DFT results

At the PBEsol level, tetragonal TiSiC2 [#115] shows an elastic constant C33 of 307.3 GPa, an elastic constant C44 of 64.96 GPa, a Poisson's ratio (Hill) of 0.332, a longitudinal wave speed cL in a polycrystal of 8.996 km/s, an isotropic aggregate VS of 4.508 km/s and a Debye temperature from elastic constants of 665.2 K.
According to HSE06, tetragonal KGaGeS4 [#82] has an elastic constant C33 of 30.61 GPa, an elastic constant C44 of 13.12 GPa, a Poisson's ratio (Hill) of 0.263, a longitudinal wave speed cL in a polycrystal of 3.964 km/s, an isotropic aggregate VS of 2.248 km/s and a Debye temperature from elastic constants of 250.1 K.
At the LDA level, tetragonal Cs5AuO2Te [#123] shows an elastic constant C33 of 55.83 GPa, an elastic constant C44 of 5.68 GPa, a Poisson's ratio (Hill) of 0.335, a longitudinal wave speed cL in a polycrystal of 2.626 km/s, an isotropic aggregate VS of 1.308 km/s and a Debye temperature from elastic constants of 133.1 K.
According to PBEsol, trigonal Rb2LiAlH6 [#164] has an elastic constant C33 of 72.16 GPa, an elastic constant C44 of 7.40 GPa, a Poisson's ratio (Hill) of 0.223, a longitudinal wave speed cL in a polycrystal of 3.901 km/s, an isotropic aggregate VS of 2.329 km/s and a Debye temperature from elastic constants of 317.7 K.
According to r2SCAN, trigonal Zr4Si2CN [#164] has an elastic constant C33 of 296.6 GPa, an elastic constant C44 of 127.0 GPa, a Poisson's ratio (Hill) of 0.254, a longitudinal wave speed cL in a polycrystal of 7.105 km/s, an isotropic aggregate VS of 4.083 km/s and a Debye temperature from elastic constants of 537.6 K.
According to HSE06, tetragonal ZrCdGa2 [#123] has an elastic constant C33 of 190.0 GPa, an elastic constant C44 of 47.31 GPa, a Poisson's ratio (Hill) of 0.265, a longitudinal wave speed cL in a polycrystal of 4.736 km/s, an isotropic aggregate VS of 2.679 km/s and a Debye temperature from elastic constants of 336.6 K.
At the PBEsol level, CsClF6 [R-3m] shows an elastic constant C33 of 17.50 GPa, an elastic constant C44 of 4.82 GPa, a Poisson's ratio (Hill) of 0.310, a longitudinal wave speed cL in a polycrystal of 2.245 km/s, an isotropic aggregate VS of 1.178 km/s and a Debye temperature from elastic constants of 148.8 K.
According to PBEsol, trigonal CsPbIrH6 [#156] has an elastic constant C33 of 26.64 GPa, an elastic constant C44 of 7.29 GPa, a Poisson's ratio (Hill) of 0.277, a longitudinal wave speed cL in a polycrystal of 2.291 km/s, an isotropic aggregate VS of 1.272 km/s and a Debye temperature from elastic constants of 170.9 K.
At the PBEsol level, Sc2HfAlN [P4/mmm] shows an elastic constant C33 of 307.8 GPa, an elastic constant C44 of 84.54 GPa, an orientationally averaged unscreened plasma frequency of 3.962 eV, a free-carrier plasma energy in the ab plane of 3.925 eV, a c-axis Drude plasma frequency of 4.034 eV and a mean ρ0 × λ over crystal directions of 14.18 10⁻¹⁶ Ω m².
At the PBEsol level, tetragonal Ag2Pt3Zn [#123] shows an elastic constant C33 of 228.2 GPa, an elastic constant C44 of 75.86 GPa, a Poisson's ratio (Hill) of 0.364, a longitudinal wave speed cL in a polycrystal of 4.140 km/s, an isotropic aggregate VS of 1.915 km/s and a Debye temperature from elastic constants of 259.6 K.
At the PBEsol level, tetragonal SrPd2As2 [#139] shows an elastic constant C33 of 141.3 GPa, an elastic constant C44 of 43.80 GPa, a Poisson's ratio (Hill) of 0.321, a longitudinal wave speed cL in a polycrystal of 4.299 km/s, an isotropic aggregate VS of 2.208 km/s and a Debye temperature from elastic constants of 273.8 K. When it is measured, the Debye temperature is 298 K (ThCr2Si2-type, collapsed tetragonal, single crystal, calorimetric, low-temperature heat capacity).
According to LDA, rhombohedral PbGe3 [#166] has an elastic constant C33 of 113.5 GPa, an elastic constant C44 of 31.00 GPa, a Poisson's ratio (Hill) of 0.247, a longitudinal wave speed cL in a polycrystal of 3.843 km/s, an isotropic aggregate VS of 2.227 km/s and a Debye temperature from elastic constants of 250.1 K.
According to PBEsol, trigonal ordered Hf0.5Zr0.5N [#164] has an elastic constant C33 of 554.4 GPa, an elastic constant C44 of 134.1 GPa, a Poisson's ratio (Hill) of 0.244, a longitudinal wave speed cL in a polycrystal of 6.819 km/s, an isotropic aggregate VS of 3.967 km/s and a Debye temperature from elastic constants of 578.8 K.
At the r2SCAN+D3(BJ) level, Sn3TiS7Te [P3m1] shows an elastic constant C33 of 30.53 GPa, an elastic constant C44 of 9.27 GPa and a Poisson's ratio (Hill) of 0.241.
At the PBEsol level, LaGeAl3 [I4mm] shows an elastic constant C33 of 125.8 GPa, an elastic constant C44 of 18.91 GPa, an orientationally averaged unscreened plasma frequency of 4.630 eV, a free-carrier plasma energy in the ab plane of 4.259 eV, a c-axis Drude plasma frequency of 5.295 eV and a mean ρ0 × λ over crystal directions of 16.38 10⁻¹⁶ Ω m².
According to PBEsol, tetragonal AuAlTe2 [#122] has an elastic constant C33 of 72.03 GPa, an elastic constant C44 of 26.87 GPa, a Poisson's ratio (Hill) of 0.344, a longitudinal wave speed cL in a polycrystal of 3.515 km/s, an isotropic aggregate VS of 1.715 km/s and a Debye temperature from elastic constants of 185.8 K.
At the PBEsol level, hexagonal LaCuO2 [#194] shows an elastic constant C33 of 206.8 GPa, an elastic constant C44 of 10.43 GPa and a Poisson's ratio (Hill) of 0.388.
At the PBEsol level, tetragonal TaMo2 [#123] shows an elastic constant C33 of 445.9 GPa, an elastic constant C44 of 90.56 GPa, an orientationally averaged unscreened plasma frequency of 7.368 eV, a free-carrier plasma energy in the ab plane of 7.504 eV, a c-axis Drude plasma frequency of 7.090 eV and a mean ρ0 × λ over crystal directions of 7.653 10⁻¹⁶ Ω m².
According to HSE06, CdSn2As2 [R-3m] has an elastic constant C33 of 73.22 GPa, an elastic constant C44 of 13.01 GPa, a Poisson's ratio (Hill) of 0.327, a longitudinal wave speed cL in a polycrystal of 3.483 km/s, an isotropic aggregate VS of 1.764 km/s and a Debye temperature from elastic constants of 202.4 K.
According to PBEsol, CaYPd4In2 [P-6m2] has an elastic constant C33 of 120.1 GPa, an elastic constant C44 of 30.15 GPa, a Poisson's ratio (Hill) of 0.338, a longitudinal wave speed cL in a polycrystal of 4.098 km/s, an isotropic aggregate VS of 2.026 km/s and a Debye temperature from elastic constants of 249.9 K.
At the LDA level, tetragonal KYF4 [#123] shows an elastic constant C33 of 118.6 GPa, an elastic constant C44 of 29.58 GPa, a Poisson's ratio (Hill) of 0.286, a longitudinal wave speed cL in a polycrystal of 5.783 km/s, an isotropic aggregate VS of 3.168 km/s and a Debye temperature from elastic constants of 435.6 K.
According to PBEsol, hexagonal Ti3RuAl3Sn2 [#189] has an elastic constant C33 of 173.4 GPa, an elastic constant C44 of 66.64 GPa, a Poisson's ratio (Hill) of 0.310, a longitudinal wave speed cL in a polycrystal of 5.373 km/s, an isotropic aggregate VS of 2.817 km/s and a Debye temperature from elastic constants of 361.1 K.
According to PBEsol, Hf2TaNb3N6 [R32] has an elastic constant C33 of 635.8 GPa, an elastic constant C44 of 170.8 GPa, a Poisson's ratio (Hill) of 0.250, a longitudinal wave speed cL in a polycrystal of 7.050 km/s, an isotropic aggregate VS of 4.071 km/s and a Debye temperature from elastic constants of 609.9 K.
According to HSE12, tetragonal ordered Ba2Sb0.5As0.5 [#123] has an elastic constant C33 of 53.78 GPa, an elastic constant C44 of 8.63 GPa, a Poisson's ratio (Hill) of 0.304, a longitudinal wave speed cL in a polycrystal of 3.029 km/s, an isotropic aggregate VS of 1.608 km/s and a Debye temperature from elastic constants of 152.6 K.
According to PBEsol, Hf4AuC2P [P-6m2] has an elastic constant C33 of 318.8 GPa, an elastic constant C44 of 80.95 GPa, a Poisson's ratio (Hill) of 0.294, a longitudinal wave speed cL in a polycrystal of 4.796 km/s, an isotropic aggregate VS of 2.589 km/s and a Debye temperature from elastic constants of 345.9 K.
At the PBEsol level, trigonal CsYCdCl6 [#149] shows an elastic constant C33 of 14.25 GPa, an elastic constant C44 of 5.75 GPa, a Poisson's ratio (Hill) of 0.338, a longitudinal wave speed cL in a polycrystal of 2.713 km/s, an isotropic aggregate VS of 1.343 km/s and a Debye temperature from elastic constants of 138.2 K.
According to PBEsol, ScTiIr [P-62m] has an elastic constant C33 of 199.5 GPa, an elastic constant C44 of 36.30 GPa, a Poisson's ratio (Hill) of 0.392, a longitudinal wave speed cL in a polycrystal of 4.600 km/s, an isotropic aggregate VS of 1.942 km/s and a Debye temperature from elastic constants of 251.1 K.
At the PBEsol level, CaPd2PSb [I4mm] shows an elastic constant C33 of 147.3 GPa, an elastic constant C44 of 32.92 GPa, an orientationally averaged unscreened plasma frequency of 4.788 eV, a free-carrier plasma energy in the ab plane of 4.358 eV, a c-axis Drude plasma frequency of 5.549 eV and a mean ρ0 × λ over crystal directions of 15.03 10⁻¹⁶ Ω m².
At the SG4 level, tetragonal TiMoN [#129] shows an elastic constant C33 of 480.6 GPa, an elastic constant C44 of 104.4 GPa, a Poisson's ratio (Hill) of 0.292, a longitudinal wave speed cL in a polycrystal of 7.600 km/s, an isotropic aggregate VS of 4.120 km/s and a Debye temperature from elastic constants of 604.8 K.
According to WC, MgCd2Bi2 [P-3m1] has an elastic constant C33 of 71.01 GPa, an elastic constant C44 of 15.69 GPa and a Poisson's ratio (Hill) of 0.435.
According to CAM-B3LYP, CaGaAlS4 [P4/nbm] has an elastic constant C33 of 137.3 GPa, an elastic constant C44 of 22.71 GPa, a Poisson's ratio (Hill) of 0.261, a longitudinal wave speed cL in a polycrystal of 5.083 km/s, an isotropic aggregate VS of 2.892 km/s and a Debye temperature from elastic constants of 338.2 K.
According to PBEsol, hexagonal Zr4InSiC2 [#187] has an elastic constant C33 of 255.4 GPa, an elastic constant C44 of 96.89 GPa, a Poisson's ratio (Hill) of 0.230, a longitudinal wave speed cL in a polycrystal of 6.392 km/s, an isotropic aggregate VS of 3.785 km/s and a Debye temperature from elastic constants of 486.9 K.